Computed values

| crystal | symmetry | case | method | electron-phonon resistivity at 300 K [micro-ohm cm] | experiment |
|---|---|---|---|---|---|
| scandium magnesium oxide Sc3MgO | #221 | - | r²SCAN | 28.0 | - |
| HfAu4Zn intermetallic | #65 | - | r²SCAN | 22.4 | - |
| CaZnGe | P4/nmm | - | r²SCAN | 53.1 | - |
| ScRhPtZn intermetallic | #216 | - | PBEsol | 15.5 | - |
| Ta2CoAl3 intermetallic | #166 | - | PBEsol | 36.9 | - |
| Ti2CAs | P63/mmc | - | PBEsol | 26.8 | - |
| antiperovskite Lu3InN | - | - | r²SCAN | 22.9 | - |
| NbWIr2 intermetallic | #47 | - | PBEsol | 9.8 | - |
| NiCuGaAl | F-43m | - | r²SCAN | 6.9 | - |
| zirconium titanium nitride ZrTiN2 | #123 | - | PBEsol | 19.2 | - |
| Ag7Pt intermetallic | #225 | - | r²SCAN | 2.6 | - |
| zirconium carbosulfide MAX phase | #194 | biaxially strained by -3% in the (10-10) plane | PBEsol | 13.4 | unstrained Zr2CS (211 MAX phase, hexagonal, P63/mmc): resistivity 176 μΩ cm (ceramic, 99.2% dense, 293.15 K, four-probe) |
| Ba2CaAl | P4/mmm | - | PBEsol | 62.7 | - |
| titanium germanide Ti2Ge | #189 | - | r²SCAN | 36.4 | - |
| barium lithium copper silicide BaLiCuSi | #160 | at the lattice parameters of BaPdCuSi | PBEsol | 38.6 | - |
| TaAuAl | P4/nmm | - | r²SCAN | 27.7 | - |
| cobalt palladium silicide CoPdSi | #216 | - | r²SCAN | 5.4 | - |
| TaMoPd2 | Cmmm | - | r²SCAN | 17.7 | - |
| CaInAl intermetallic | #189 | - | PBEsol | 35.0 | - |
| Pd3Zn intermetallic | #47 | at the lattice parameters of Rh3Zn | r²SCAN | 5.8 | - |
| YRhZn intermetallic | #63 | - | PBEsol | 22.2 | - |
| Cu3Sn intermetallic | #194 | - | PBEsol | 7.1 | Cu3Sn (phase not stated): resistivity 8.93 μΩ cm (298 K) |
| BaPd2P4 | I4/mmm | - | PBEsol | 40.5 | - |
| rock-salt NbC | Fm-3m | +2% biaxial strain in the (110) plane | PBEsol | 21.8 | unstrained NbC (NaCl type, Fm-3m): resistivity 34 μΩ cm |
| Zr2MoPd | Fm-3m | - | r²SCAN | 11.5 | - |
| Ru5Pt intermetallic | #189 | - | r²SCAN | 17.1 | - |
| Nb3Ni2 intermetallic | #139 | - | PBEsol | 25.2 | - |
| Ti3TaAl2C2 | P3m1 | on the lattice of Ti3TaIn2C2 | r²SCAN | 29.4 | - |
| MgRuIrSn | F-43m | - | r²SCAN | 3.5 | - |
| Y3PdAl3Si2 | P-62m | - | r²SCAN | 49.9 | - |
| NbPd3 | P63/mmc | - | PBEsol | 23.9 | - |
| HfZr2Cu intermetallic | #123 | - | PBEsol | 36.3 | - |